Computed values

1. hafnium zirconium titanium silicide HfZrTi2Si4 (#6), [010] axis strained uniaxially by +3%: PET-OMAD-S (machine-learned potential) V/N 16 A^3/atom
2. GaPO4 (I-4): r2SCAN meta-GGA C33 58.22 GPa, C44 20.23 GPa, Poisson's ratio from the Hill-averaged bulk and shear moduli 0.197, longitudinal wave speed c_L in a polycrystal 4.142 km s⁻¹, speed of sound (shear waves, polycrystal) 2.546 km s⁻¹, elastic Debye temperature θ_D 340.2 K
3. sodium magnesium phosphide NaMgP (#186): DFT (PBEsol) ΔE_f -0.4 eV per atom
4. Ti5C2N3 (#139): DFT (PBE) unit cell dimension a 3.026 Å, lattice parameter c 21.42 Å, mass per unit volume 5.168 g/cc, avg. NN distance r_NN 2.131 Å, distance from carbon to the closest atom in its first coordination shell 2.120 Å, maximum first-shell bond length around carbon 2.149 Å
5. LiF (Fm-3m), -0.5% biaxial strain in the (001) plane: PET-OMAD-S (machine-learned potential) strain energy 0.208 meV per atom, ⟨σ_∥⟩ (tension positive) -0.834 GPa
6. vanadium tantalum oxide VTaO4 (#36): r2SCAN meta-GGA (remark: doubtful: it includes the strain energy of another functional's geometry) ΔE_f -2.8 eV per atom
7. GaAlNP (#156), (0001) in-plane biaxial strain of +1.6%: SevenNet-l3i5 (machine-learned potential) lowest optical phonon frequency at Γ (imaginary shown as negative) 57.53 cm⁻¹
8. Sc2TiN2O2 (P-6m2): MACE-MPA-0 (machine-learned potential) V/N 12 A^3/atom
9. h-scandium mononitride (#194): DFT (PBE) (remark: doubtful) static relative permittivity 35 [measured: ScN (Fm-3m): static permittivity 29.5 (film, spectroscopic ellipsometry)]
10. 8H-zinc(II) sulfide (#186), [0001] axis strained uniaxially by +4.5%: DFT-LDA strain energy 14.54 meV per atom, tension-positive uniaxial stress 5.528 GPa
11. SrCaGaTaO6 (#82), (001) in-plane biaxial strain of +1.2%: rev-vdW-DF2 calculated band gap E_g 4.2 eV
12. barium zirconium osmium oxide Ba3ZrOsO7 (#107): SevenNet-0 (machine-learned potential) ΔE_f -2.5 eV per atom
13. alpha-germanium monosulfide, +3% biaxial strain in (100), no Poisson relaxation: rev-vdW-DF2 calculated lowest direct band-gap energy E_dir 1.487 eV [measured: unstrained GeS (Pnma): smallest direct gap 1.7 eV (single crystal, 20 K, photoreflectance)]
14. TiO2(B) (C2/m), +1.5% biaxial strain in the (100) plane: GFN1-xTB (tight binding) (remark: doubtful) hole effective mass (harmonic mean over directions) 4.833 m₀ [measured: unstrained TiO2 (anatase, I41/amd): hole mass 0.8 m_e (298 K)]
15. FeNi (Pm-3m): DFT (PBEsol) mass per unit volume 8.625 g/cc, avg. NN distance r_NN 2.428 Å, unit cell dimension a 2.804 Å, mean bond length between the Ni site and its 8 nearest neighbours 2.428 Å [measured: FeNi (tetrataenite, P4/mmm): density 8.28 g/cm³]
16. SnGeS2 (#31), [001], [100] shear strain component = +5.4%: rev-vdW-DF2 avg. NN distance r_NN 2.550 Å, distance from tin to the closest atom in its first coordination shell 2.650 Å, maximum first-shell bond length around tin 2.676 Å
17. GdAg3P3 (Cmcm): PBE+U maximum local spin moment 6.890 μB
18. sodium vanadium oxide NaV6O15 (#8): PBE+U V/N 13 A^3/atom
19. Th-Bi compound ThBi2 (#129), under 1 GPa pressure: PET-OMat-S (machine-learned potential) (remark: without LO-TO splitting) ω_max(Γ) 112 cm⁻¹
20. MoCrO6 (Pm): HSE06 hybrid DFT calculated band gap E_g 3.4 eV
21. Ag6SiWO8 (R3): HSE06 hybrid DFT calculated band gap E_g 2.0 eV
22. 2H-MoSe2 (P63/mmc), at 1 GPa: GFN1-xTB (tight binding) (remark: doubtful: it relaxed to a cell whose proportions differ from the given one's by over 8%) isotropic shear modulus μ (Hill approximation) 24.17 GPa, aggregate Young's modulus Y (VRH) 62.44 GPa, C11 131.5 GPa, C12 31.00 GPa, C13 12.18 GPa [measured: MoSe2 (P63/mmc) at ambient pressure: C11 191 GPa (single crystal, micro-Brillouin light scattering), C12 49 GPa (single crystal, micro-Brillouin light scattering)]
23. strontium titanium zirconium oxide Sr2TiZrO6 (#225): DFT (PBE) calculated lowest direct band-gap energy E_dir 2.431 eV
24. hydrogen bromide (HBr) (#107): HSE06@PBE calculated lowest direct band-gap energy E_dir 5.413 eV